First-principles data

CoNiSi4 (cobalt nickel silicide) (P4/mmm, tetragonal), Co_Si^0 defect, pure-element reservoirs, 24-atom supercell by GGA-PBEsol → defect formation energy 1.4 eV
geikielite (MgTiO3) (R-3) by GW (G0W0@PBE) → calculated E_gap 5.6 eV; vs experiment: band gap = 3.7 eV (geikielite)
Cd3ZnSe2Te2(010) (Cm, monoclinic), 11.1 Å thick layer by rSCAN → EA 4.1 eV
Ti2CN (R-3m, rhombohedral), Va_C^0 defect, pure-element reservoirs, 28-atom supercell by LDA (remark: doubtful: it includes the strain energy of another functional's geometry) → defect formation energy 0.8 eV
BiSbAs2O8 (Pm, monoclinic), Si_As defect (site 2 of 2), 1 out of 6 by rVV10 → unit-cell edge length a 4.852 angstrom, unit-cell edge length b 7.210 angstrom, c-axis length 5.107 angstrom, doped-site bond distance d_avg, averaged over the 4 nearest neighbours 1.650 angstrom, volume change per atom -1.921 %
zinc-blende AlAs (F-43m) by GGA-PBEsol → mean atomic volume 23 Å³ per atom; vs experiment: volume = 22.67 Å³/atom (diffraction)
GeSi3 (P2/m), (001) surface, 20.1 Å film, hydrogen-capped by GGA-PBEsol (remark: doubtful) → surface energy γ relative to the bulk crystal and gas-phase H2 0.255 J m-2
4H-Ge (P6_3/mmc, hexagonal) by r²SCAN → calculated smallest valence-to-conduction band gap at the same k-point 0.265 eV
Sb2OTe2 (C2/m, monoclinic), 2D sheet, thickness 1 layer by PBE+D3(BJ) → electron effective mass m* 0.78 m_e
ordered Cd0.75Zn0.25S (P3m1, trigonal), Va_Cd^0 defect (site 3 of 3), biaxial ε∥ = -2.4%, (0001) plane in the ordered lattice's basis, cell size 32 atoms, μi at pure-element values by LDA (remark: doubtful) → defect formation energy 3.3 eV
ε-TiO(10-10), 11.6 Å thick layer by LDA → calculated E_gap 0.0 eV
Cd4ZnHgTe6 (cadmium zinc mercury telluride) (Pm, monoclinic) by PBEsol+D3 → hole effective mass (harmonic mean over directions) 0.126 m_e, mixing enthalpy with respect to Pm Cd2HgTe3 and Pm Cd2ZnTe3 2.382 meV/atom
Ba2TiSnO6 (barium titanium tin oxide) (Fm-3m, cubic) by revTPSS (remark: doubtful: it includes the strain energy of another functional's geometry) → heat of formation -2.7 eV per atom
In4GaAlAs6 (indium gallium aluminum arsenide) (P3m1, trigonal) by LDA → calculated occupied-unoccupied gap 0.000 eV
GaAlS3 (gallium aluminum sulfide) (C2/m, monoclinic), (001) surface, 20.6 Å thick layer by GGA-PBE → specific surface energy 0.6 J m-2
chalcopyrite ZnSiP2 (I-42d), (110) surface, 17.2 Å film by GGA-PBE → average nearest-neighbour interatomic distance 2.277 angstrom, film thickness t from the outermost nuclear positions 16.11 angstrom, shortest nearest-neighbor distance 2.153 angstrom
YTaO4 (yttrium tantalum oxide) (P2_1/c, monoclinic) by GGA-PBE → heat of formation -3.3 eV per atom; vs experiment: YTaO4 (M' monoclinic, P2/c): formation enthalpy = -2067 kJ/mol (powder, 298 K, oxide melt solution calorimetry with literature oxide enthalpies)
ordered In0.5Al0.5P(100) (P-4m2, tetragonal), 14.0 Å thick layer by optB86b-vdW → calculated E_gap 1.0 eV; vs experiment: In0.5Al0.5P (alloy, F-43m): smallest direct gap = 2.69 eV (film, 5 K)
VFe intermetallic, film with its surfaces parallel to the (110) planes, thickness: approx. 10 Å by GGA-PBE (remark: doubtful) → unit-cell edge length a 2.879 angstrom, unit-cell edge length b 4.071 angstrom, average nearest-neighbour interatomic distance 2.434 angstrom, thickness d from the bottommost to the topmost atom 8.287 angstrom
BaSnF4 (P4/nmm), sheet, 2 layers by HSE06@PBE → calculated smallest valence-to-conduction band gap at the same k-point 4.372 eV
InGa5As2Sb4 (P1, triclinic), As_Sb^0 defect (site 1 of 4), pure-element reservoirs, 24-atom supercell by PET-MAD-S 1.6 (machine-learned potential) → defect formation energy -0.3 eV
wurtzite AlN (P63mc), (10-10) surface, 5.4 Å film by PBE+D3 → ionization potential (IP) 5.6 eV; vs experiment: AlN (P63mc): ionisation energy = 9.5 eV (air-exposed epitaxial film, unchanged after sputter and anneal, synchrotron ARUPS)
Hf3NbN4 (hafnium niobium nitride) (Pm-3m, cubic), Zr_Hf defect, 16.7% Zr-doped by GGA-PBE → unit-cell edge length a 4.522 angstrom, doped-site bond distance d_avg, averaged over the 6 nearest neighbours 2.290 angstrom, volume change per atom 0.468 %
SnPbSTe(11-20) (R3m, rhombohedral), 11.0 Å thick layer by GGA-PBE → EA 3.9 eV